| Formula | Symmetry | System | Method | Remark | Result | measured |
|---|---|---|---|---|---|---|
| WMoGe2Si2 | C2/m | - | PET-MAD-S 1.6 (machine-learned potential) | - | heat of formation -0.15 eV/atom | - |
| Ga4TeSe2S | P3m1, #156 | neutral Ga-site vacancy (site 2 of 4), 32-atom cell | PBE+D3(BJ) | - | mean outward relaxation of the nearest neighbours around the defect -0.216 Å; largest atomic shift in the host crystal 1.574 Å | - |
| CuSn4 | Ccce | (110) surface, 11.1 Å film | WC | - | work function 4.07 eV | - |
| Hf2TaNbTi4O16 | Imm2, #44 | - | r2SCAN meta-GGA | - | magnetic moment 0.08 Bohr magnetons per atom | - |
| LaBi3 | Pm-3m | - | r2SCAN meta-GGA | - | density ρ 10.12 g/cm^3; average distance from each atom to its closest neighbor 3.541 Å; lattice constant a 5.008 Å; mean nearest-neighbour (NN) distance of bismuth for a coordination number of 12 3.541 Å | a = 4.99 Å |
| Ga3AlAs4 | P-4m2, #115 | Hg incorporated on the Ga sublattice (site 2 of 2), under +1% of biaxial strain in the (001) plane, 1 in 12 | r²SCAN+rVV10 | doubtful | total spin magnetic moment of the cell 0.185 μ_B; largest atomic spin magnetic moment 0.018 μ_B | - |
| zinc-blende GaP | F-43m | (110) surface, 5.8 Å film | GGA-PBE | - | average distance from each atom to its closest neighbor 2.361 Å; film thickness (nucleus to nucleus) 4.311 Å; closest atom–atom distance 2.344 Å | - |
| ScBiSb2Te6 | Pm, #6 | - | PBE+D3(BJ) | doubtful | hole effective mass (harmonic mean over directions) 0.144 m_0 | - |
| InP(110) slab | - | 4.2 Å film | GGA-PBE | - | valence band maximum below the vacuum level 5.34 eV | ionisation energy = 5.85 eV ((110) face, photoemission) |
| As4S3Se3 | Cm, #8 | - | PBE+D4 | - | computed direct gap Eg,dir 0.867 eV | - |
| R8 Si | R-3 | neutral Si vacancy (site 1 of 2), under -1% of biaxial strain in the (0001) plane, 32-atom cell | GGA-PBEsol | - | mean outward relaxation of the nearest neighbours around the defect -0.406 Å; largest atomic shift in the host crystal 1.139 Å | - |
| Ti2AlC MAX phase | P63/mmc, #194 | neutral C-site vacancy, 32-atom cell, from the pure elements | AM05 | doubtful: it includes the strain energy of another functional's geometry | E_f 3.05 eV | - |
| Ga3Al2AsSb4(100) slab | Imm2, #44 | 6.4 Å film | GGA-PBEsol | - | surface energy per unit area 0.63 J m⁻² | - |
| CdSeO3 | Pnma, #62 | - | SevenNet-0 (machine-learned potential) | - | heat of formation -1.03 eV/atom | CdSeO3 (phase not stated): formation enthalpy = -576.8 kJ/mol (powder, 298.15 K, solution calorimetry) |
| wurtzite SiGe(11-20) slab | - | 7.8 Å film, hydrogen-capped | HSE06 hybrid DFT | - | CBM depth below vacuum 2.83 eV | - |
| NaSc2AgO4 | C2/m | (010) surface, 4.8 Å film | GGA-PBEsol | - | CBM depth below vacuum 2.29 eV | - |
| Sn3Se2S4 | P-1, #2 | 2D sheet, 1 layer | MACE-MPA-0+D3(BJ) (machine-learned potential) | - | heat of formation -0.42 eV/atom | - |
| bcc Fe | Im-3m, #229 | - | GGA-PBE | - | magnetic moment 2.13 Bohr magnetons per atom | saturation moment per atom = 2.22 μB (magnetization) |
| monoclinic HfO2 | P21/c | (001) surface, 5.2 Å film | HSE06@PBE | - | computed E_gap 6.16 eV | bulk HfO2 (monoclinic, P21/c): band gap = 5.8 eV |
| Y3Sc2InN6 | P3m1 | Hf substituting for Y (site 3 of 3), 1 in 9 | GGA-PBEsol | - | computed largest gap near EF 0.343 eV; computed ε(lowest unoccupied) − ε(highest occupied) 0.000 eV | - |
| Sn2GeSTe2(11-20) slab | P3m1, #156 | 4.2 Å film | HSE06 hybrid DFT | - | CBM depth below vacuum 3.53 eV | - |
| GaAlN2 | P3m1 | Mn substituting for Al (site 2 of 2), under +2% of biaxial strain in the (0001) plane, 25% Mn | PBE0 | - | computed ε(lowest unoccupied) − ε(highest occupied) 0.000 eV; total spin magnetic moment of the cell 4 μ_B; largest atomic spin magnetic moment 3.481 μ_B | - |
| YNi2B2C | I4/mmm, #139 | - | MACE-MPA-0 (machine-learned potential) | - | heat of formation -0.54 eV/atom | - |
| FeCo3(100) slab | P2/m, #10 | 8.4 Å film | SevenNet-0 (machine-learned potential) | - | surface energy per unit area 2.36 J m⁻² | - |
| fcc La | Fm-3m | (001) surface, 15.3 Å film | GGA-PBE | - | work function 2.78 eV | La (P63/mmc): work function = 3.4 eV |
| α-quartz GeO2 | P3221 | (0001) surface, 9.5 Å film | GGA-PBEsol | - | surface energy per unit area 0.66 J m⁻² | - |
| KMg4AsO3 | P-6m2, #187 | - | GGA-PBE | - | electron band mass 0.17 m_0 | - |
| NbO2 | P63/mmc | sheet, 2 layers | PBE+D3(BJ) | - | average distance from each atom to its closest neighbor 2.077 Å; vertical distance between the top and bottom atoms 7.261 Å; average interlayer distance d 4.904 Å | - |
| LaNbO4 | I41/a, #88 | - | vdW-DF2 | - | atomic volume 15.3 Å3/atom | LaNbO4 (C2/c): volume = 13.95 Å³/atom (diffraction) |
| AlIn3O6 | R3, #146 | - | GGA-PBE | - | atomic volume 12.0 Å3/atom | - |
| MoCoSi | F-43m, #216 | - | GGA-PBEsol | - | magnetic moment 0.25 Bohr magnetons per atom | - |
| C54 TiGe2(100) slab | Fddd, #70 | 5.1 Å film | PW91 | doubtful: it includes the strain energy of another functional's geometry | surface energy per unit area 0.89 J m⁻² | - |